{"formula": "AlAs3Ga2", "sg": "Imm2", "case": "(010) facet, thickness t = 12.1 Å", "xc": "HSE06@PBE", "computed electronic band gap [eV]": 1.55}
{"formula": "Al10BGaN12", "sg": "P1", "xc": "PBE0", "computed electronic band gap [eV]": 5.77}
{"formula": "ordered GaP0.4As0.6", "sg": "R3m", "xc": "HSEsol", "computed electronic band gap [eV]": 1.71, "measured": "GaP0.4As0.6 (alloy, F-43m): band gap = 1.91 eV (300 K)"}
{"formula": "CdIn4Se8Zn", "sg": "C2", "xc": "HSE06@PBE", "computed electronic band gap [eV]": 1.63}
{"formula": "Ge2N2O", "sg": "Cmc21", "xc": "B3LYP", "computed electronic band gap [eV]": 4.60}
{"formula": "Sn2GeSi", "case": "(010) film, about 8 Å thick (on the ordered crystal's own axes), with As for the outermost Ge", "xc": "GGA-PBEsol", "computed electronic band gap [eV]": 0.00}
{"formula": "LiAlO2", "sg": "P41212", "xc": "PBEsol+D3(BJ)", "computed electronic band gap [eV]": 4.64}
{"formula": "C2NbTi", "sg": "R-3m", "case": "(10-10) facet, thickness t = 4.5 Å", "xc": "GGA-PBEsol", "computed electronic band gap [eV]": 0.00}
{"formula": "orthorhombic zinc silicon nitride", "sg": "Pna21", "case": "(010) facet, thickness t = 15.6 Å", "xc": "DFT-LDA", "computed electronic band gap [eV]": 2.86}
{"formula": "Be4CdS3Se2", "sg": "R3m", "case": "(11-20) facet, thickness t = 3.6 Å", "xc": "HSE06 hybrid DFT", "computed electronic band gap [eV]": 4.25}
{"formula": "ordered KCl0.6Br0.4", "sg": "C2/m", "case": "(100) facet, thickness t = 6.6 Å", "xc": "HSE06@PBE", "computed electronic band gap [eV]": 4.44}
{"formula": "orthorhombic perovskite sodium trifluorozincate", "xc": "GGA-PBEsol", "computed electronic band gap [eV]": 3.74}
{"formula": "Cs4I8In3Tl", "sg": "P-3m1", "xc": "GGA-PBE", "computed electronic band gap [eV]": 2.42}
{"formula": "elpasolite-type AgCs2F6In", "xc": "r2SCAN meta-GGA", "computed electronic band gap [eV]": 2.63}
{"formula": "ordered Ga0.8Al0.2P", "sg": "R3m", "xc": "HSE03", "computed electronic band gap [eV]": 2.07}
{"formula": "CdPbPt", "sg": "F-43m", "case": "(110) facet, thickness t = 11.5 Å", "xc": "GGA-PBEsol", "computed electronic band gap [eV]": 0.00}